Computed values

Within PET-OMat-S (machine-learned potential), RuNiGeSi in P21/m (+1.5% biaxial strain in the (010) plane) is found to have a volume per atom of 13.9 Å^3/atom.

In the lab, Mo3Si (Pm-3n) shows a volume of 14.61 Å³/atom (diffraction). Within LDA, A15 Mo3Si is found to have a volume per atom of 14.1 Å^3/atom.

Within LDA, ordered NiSi0.25Ge0.75 in Pmn2_1 (+3% axial strain in the [001] direction) is found to have a volume per atom of 12.5 Å^3/atom.

Within GGA-PBEsol, ordered MnVGe0.5Si0.5 in P4mm (remark: not the ground state) is found to have a volume per atom of 12.7 Å^3/atom.

In the lab, LiCrS2 (P-3m1) shows a volume of 15.57 Å³/atom (diffraction). Within LDA, LiCrS2 in P-3m1 (remark: not the ground state) is found to have a volume per atom of 14.6 Å^3/atom.

Experiment gives unstrained TiN (Fm-3m) a volume of 9.51 Å³/atom (diffraction). Within GFN1-xTB (tight binding), TiN (+1.5% axial strain in the [001] direction) is found to have a volume per atom of 9.2 Å^3/atom.

Within GGA-PBE, Ge11Si in Cm is found to have a volume per atom of 23.6 Å^3/atom.

RbN2 in I4/mmm ((100) in-plane biaxial strain of +1.5%) was studied in GGA-PBEsol, where its volume per atom equals 21.1 Å^3/atom.

SnPtS2Te2 in P2/m ((001) in-plane biaxial strain of +1.5%) was studied in PET-OMAD-S (machine-learned potential), where its volume per atom equals 24.0 Å^3/atom.

In experiments on GeO2 (P42/mnm) at ambient pressure, the volume is 9.21 Å³/atom (diffraction). Within GGA-PBEsol, beta-quartz GeO2 in P6222 (at 6 GPa) is found to have a volume per atom of 15.4 Å^3/atom.

Si3Ge5 in Pmm2 (-1.5% biaxial strain in the (100) plane) was studied in GFN1-xTB (tight binding), where its volume per atom equals 23.0 Å^3/atom.

Within MACE-MPA-0 (machine-learned potential), GeBiSbTe4 in I-4m2 is found to have a volume per atom of 33.2 Å^3/atom.

MgBi2TiO6 in R-3 ((0001) in-plane biaxial strain of +1.5%) was studied in SevenNet-0 (machine-learned potential), where its volume per atom equals 13.1 Å^3/atom.

BVCGe in R3m was studied in LDA, where its volume per atom equals 11.4 Å^3/atom.

Measurements on Ni3TeO6 (R3) find a volume of 10.34 Å³/atom (diffraction). Within MACE-MPA-0 (machine-learned potential), Ni3TeO6 in R3 is found to have a volume per atom of 10.7 Å^3/atom.

When SrZn2Sb2 (P-3m1) is measured, the volume is 27.06 Å³/atom (diffraction). SrZn2Sb2 in P-3m1 was studied in SevenNet-l3i5 (machine-learned potential), where its volume per atom equals 28.0 Å^3/atom.

IrPd2NiGe2 in P-4m2 (+0.8% axial strain in the [001] direction) was studied in PET-MAD-S 1.6 (machine-learned potential), where its volume per atom equals 14.5 Å^3/atom.

Within LDA, NbW2CN2 in P-6m2 (-1.2% axial strain in the [0001] direction) is found to have a volume per atom of 10.1 Å^3/atom.

ordered Si0.5Ge0.5 in Pmm2 was studied in GGA-PBE, where its volume per atom equals 21.9 Å^3/atom.

CuPt-ordered InP0.5As0.5 ((10-10) in-plane biaxial strain of +1.5%) was studied in PET-OMAD-S (machine-learned potential), where its volume per atom equals 27.3 Å^3/atom.

In experiments on WO3 (P21/c), the volume is 13.22 Å³/atom (diffraction). monoclinic WO3 in P2_1/c was studied in r²SCAN, where its volume per atom equals 13.5 Å^3/atom.

Within GGA-PBE, Cu2H in C2/m is found to have a volume per atom of 8.9 Å^3/atom.

Experiment gives W2CoB2 (Immm) a volume of 10.26 Å³/atom (diffraction). Within GGA-PBEsol, W2CoB2 in Immm is found to have a volume per atom of 10.1 Å^3/atom.

Within GGA-PBEsol, ordered Na0.6Li0.4F in R-3m is found to have a volume per atom of 10.6 Å^3/atom.

Pd8PI in P-4 (+1% axial strain in the [110] direction) was studied in PET-MAD-S 1.6 (machine-learned potential), where its volume per atom equals 16.4 Å^3/atom.

ordered CuIn0.5Al0.5O2 in P2/m was studied in WC, where its volume per atom equals 11.7 Å^3/atom.

Within SCAN, ordered Ba0.5Sr0.5Hf0.5Zr0.5O3 in P2/m (under 6 GPa pressure) is found to have a volume per atom of 13.7 Å^3/atom.

Within GFN1-xTB (tight binding), AlInGa4N6 in Cm is found to have a volume per atom of 13.5 Å^3/atom.

K2ZnZrSe4 in F-43m was studied in SevenNet-0 (machine-learned potential), where its volume per atom equals 43.7 Å^3/atom.

TaRuIrCo in Pmmm was studied in LDA, where its volume per atom equals 13.4 Å^3/atom.

Ba2YTaF12 in C222 was studied in GGA-PBEsol, where its volume per atom equals 15.3 Å^3/atom.

Within GGA-PBEsol, Li2NbBiO6 in R3 (ordering with R3 symmetry, 50% of pairs unlike) is found to have a volume per atom of 12.8 Å^3/atom.